Calculated properties

DFT-PBEsol run on intermetallic TiNbW₂Al₁₂ in Fmmm, Hg_Al (next to 8 Al, 1 Nb, 1 Ti and 2 W), 1 in 24 finished: a = 7.588 angstrom, lattice constant b = 7.628 angstrom, cell parameter along the c axis = 16.91 angstrom, ⟨d⟩ from the doped site to its 12 NNs = 2.826 angstrom, ΔV/V (per-atom volumes) = 0.897 %
DFT-PBEsol run on intermetallic SrZrBi₂ in R3̄m finished: a = 4.303 angstrom, cell parameter along the c axis = 23.14 angstrom, density ρ = 8.013 g/cm³, mean nearest-neighbour (NN) spacing = 3.073 angstrom, minimum nearest-neighbour distance = 2.995 angstrom
DFT-PBEsol run on La₂Sb (lanthanum antimonide) in I4/mmm, Ge_Sb, under +1.6% of biaxial strain in the (001) plane, 10% Ge finished: a = 4.646 angstrom, cell parameter along the c axis = 17.73 angstrom, ⟨d⟩ from the doped site to its 9 NNs = 3.269 angstrom, ΔV/V (per-atom volumes) = -0.575 %
DFT (LDA) run on ordered Ga₀.₂₅Al₀.₇₅As in Cm finished: a = 14.78 angstrom, lattice constant b = 3.977 angstrom, cell parameter along the c axis = 6.883 angstrom, density ρ = 4.175 g/cm³, mean nearest-neighbour (NN) spacing = 2.437 angstrom, conventional unit cell angle β = 117.7 °
DFT-PBE run on ordered Ge₀.₂₅Si₀.₇₅O₂ in Cmmm, N_O (site 3 of 3), 6.25% N finished: a = 6.081 angstrom, lattice constant b = 6.127 angstrom, cell parameter along the c axis = 5.538 angstrom, ⟨d⟩ from the doped site to its 3 NNs = 1.847 angstrom, ΔV/V (per-atom volumes) = 0.749 %
r²SCAN+D3(BJ) run on Sb2STe2 in C2/m, Bi substituting for Te (2-fold site), 25% Bi finished: a = 15.95 angstrom, lattice constant b = 4.193 angstrom, cell parameter along the c axis = 8.837 angstrom, ⟨d⟩ from the doped site to its 2 NNs = 2.956 angstrom, ΔV/V (per-atom volumes) = -3.324 %
DFT-PBEsol run on Hf3ZrO8 in Pmm2, Sc substituting for Hf (site 2 of 2), 1 in 6 finished: a = 3.579 angstrom, lattice constant b = 7.171 angstrom, cell parameter along the c axis = 5.113 angstrom, ⟨d⟩ from the doped site to its 4 NNs = 2.090 angstrom, ΔV/V (per-atom volumes) = -0.056 %
DFT-r2SCAN run on intermetallic Pt₂Al₃ in P3̄m1 finished: a = 4.209 angstrom, cell parameter along the c axis = 5.195 angstrom [measured: a = 4.208, c = 5.172 Å (Ni2Al3 type)]
DFT-PBE run on Sc₃InO₆ (scandium indium oxide) in R3 finished: a = 5.418 angstrom, cell parameter along the c axis = 14.51 angstrom
PBE+D3(BJ) run on ordered AsSbSe₁.₅Te₁.₅ in Cm finished: a = 14.21 angstrom, lattice constant b = 3.989 angstrom, cell parameter along the c axis = 9.533 angstrom, density ρ = 6.266 g/cm³, mean nearest-neighbour (NN) spacing = 2.672 angstrom, conventional unit cell angle β = 96.26 °
r²SCAN+D3(BJ) run on beta-zirconium chloronitride finished: a = 3.604 angstrom, cell parameter along the c axis = 27.56 angstrom, density ρ = 4.521 g/cm³, mean nearest-neighbour (NN) spacing = 2.336 angstrom, avg. interlayer spacing = 9.186 angstrom [measured: a = 3.605, c = 27.672 Å (single crystal, single-crystal X-ray diffraction)]
DFT-PBEsol run on intermetallic PtNiAl₂ in Pmn2₁, Ga_Ni, 12.5% Ga finished: a = 4.135 angstrom, lattice constant b = 5.185 angstrom, cell parameter along the c axis = 5.172 angstrom, ⟨d⟩ from the doped site to its 11 NNs = 2.707 angstrom, ΔV/V (per-atom volumes) = 1.873 %